crystal & symmetry & case & method & remark & result & experiment \\
\hline
InTe-I & - & (101) surface, thickness t = 8.3 Å & rev-vdW-DF2 & doubtful: it includes the strain energy of another functional's geometry & surface energy 0.46 J m⁻² & - \\
RuIr6 & C2/m & - & MACE-MPA-0 (machine-learned potential) & - & bulk modulus B 430 GPa & - \\
Cu6Zn & C2/m & (100) surface, 15.4 Å film & DFT-PBEsol & - & surface energy 1.85 J m⁻² & - \\
wurtzite GaN & - & (10$\bar{1}$0) surface, thickness t = 5.5 Å & RPBE & - & EA 3.57 eV & electron affinity 4.06 eV ((10-10) face, scanning tunnelling spectroscopy in vacuum) \\
ZnO & F$\bar{4}$3m & (110) surface, thickness t = 9.7 Å & PBEsol+D3 & - & ionization potential 5.89 eV & ZnO (P63mc): ionisation energy 7.82 eV (photoemission threshold) \\
Cs2 F6 In1 Sc1 & Fm$\bar{3}$m & - & DFT-PBE & - & modulus of rigidity (Hill average) 10.48 GPa; VRH-averaged elastic modulus E 28.25 GPa; C11 50.07 GPa; C12 21.29 GPa; C44 8.46 GPa; ν$_H$ 0.347 & - \\
KNdTe$_2$ & R$\bar{3}$m & (11$\bar{2}$0) surface, thickness t = 4.6 Å & DFT-PBEsol & - & electron work function 4.59 eV & - \\
ScInO3 & R32 & - & MACE-MPA-0+D3(BJ) (machine-learned potential) & - & C44 70.76 GPa; ν$_H$ 0.316; isotropic aggregate V$_P$ 6.832 km s⁻¹; S-wave velocity of the polycrystalline material 3.545 km s⁻¹; Debye temperature Θ$_D$ from the average sound velocity 510.2 K & - \\